Computed values

Pb4MgTeSe4 (I4/m) by PET-OMAD-S (machine-learned potential) => arithmetic mean of the Voigt and Reuss shear moduli 21.59 GPa, Hill-averaged Young's modulus 55.88 GPa, elastic stiffness coefficient c11 98.35 GPa, elastic stiffness coefficient c12 25.44 GPa, elastic stiffness coefficient c13 10.70 GPa, elastic stiffness coefficient c33 116.9 GPa
AgCu2AuSn2 (I4mm, #107) by PBEsol+D3 => N(E) within ~0.2 eV of EF 0.309 states/eV per atom
ordered ZnCuAs0.75P0.25 (I4mm, #107) by r²SCAN (remark: without LO-TO splitting) => top zone-centre optical mode 313 1/cm
Mg2HgO3 (Cmcm, #63) by HSE06 => N(E) within ~0.4 eV of EF 0.027 states/eV per atom
ordered Ba0.25Sr0.75Si0.25Ge0.75 (Pmm2, #25) by GGA-PBEsol => V/N 28.6 A^3/atom
Sr2BiSb2 (Immm, #71) by GGA-PBEsol (remark: without LO-TO splitting) => top zone-centre optical mode 144 1/cm
ZrTa2Al4 (I4/mmm, #139) by GGA-PBEsol => bulk modulus B0 143 GPa
ordered Sc0.5In0.25Al0.25N (P2/m, #10) by MN15-L => calculated min. direct gap 2.151 eV
ordered W0.5Mo0.5Si0.5Ge1.5 (Cm, #8) by MACE-MPA-0 (machine-learned potential) (remark: without LO-TO splitting) => top zone-centre optical mode 308 1/cm
W2OF8 (C2/m), +3.6% biaxial strain in the (001) plane by rVV10 => V/N 16.6 A^3/atom
SrAu2Ga (R-3m, #166) by SevenNet-0 (machine-learned potential) => formation enthalpy -0.64 eV per atom
Ga2AlPN2 (P3m1, #156) by SCAN (remark: doubtful: it includes the strain energy of another functional's geometry) => formation enthalpy -0.48 eV per atom
VW2Mo5 (I4/mmm, #139) by optB88-vdW => N(E) within ~0.2 eV of EF 0.541 states/eV per atom
AgCdICl2 (Cm, #8) by PET-OMAD-S (machine-learned potential) => highest Γ-point phonon frequency of the simulation cell 240.7 1/cm
Zr2MoAg (P4/mmm, #123) by r²SCAN => N(E) within ~0.2 eV of EF 0.815 states/eV per atom, mean magnitude of the group velocity on the Fermi surface 3.972 10⁵ m/s
Hf2TaTi3N6 (R32, #155) by HSE06 => N(E) within ~0.4 eV of EF 0.278 states/eV per atom
Ru2NiAl3 (P-3m1, #164), at p = 7.5 GPa by WC => N(E) within ~0.2 eV of EF 0.227 states/eV per atom
cristobalite-type aluminum orthophosphate (I-4, #82), -1% equibiaxial strain in (001) by B1WC => calculated VBM–CBM gap 7.55 eV; vs lab value: unstrained AlPO4 (phase not stated): optical gap = 8.1 eV
CdZn2STe2 (I-4m2), +1.5% uniaxial strain along [001] by GGA-PBEsol => V/N 26.7 A^3/atom
TaMoC2 (R3m) by r²SCAN => intrinsic resistivity at 300 K 26.3 μΩ-cm
In3BAsSb3 (Pm, #6) by r²SCAN => lowest zone-centre optic mode frequency (negative when imaginary) 24.60 1/cm
wurtzite gallium monophosphide, +1.5% equibiaxial strain in (11-20) by BLYP (remark: without LO-TO splitting) => top zone-centre optical mode 323 1/cm; vs lab value: unstrained GaP (zinc blende, F-43m): highest zone-centre phonon = 367 cm⁻¹ (Raman spectroscopy)
strontium carbonate (R3m, #160) by BEEF-vdW => V/N 13.7 A^3/atom; vs lab value: SrCO3 (Pnma): volume = 12.76 Å³/atom (diffraction)
Sn5C (P3m1) by PET-OMat-S (machine-learned potential) => V/N 29.7 A^3/atom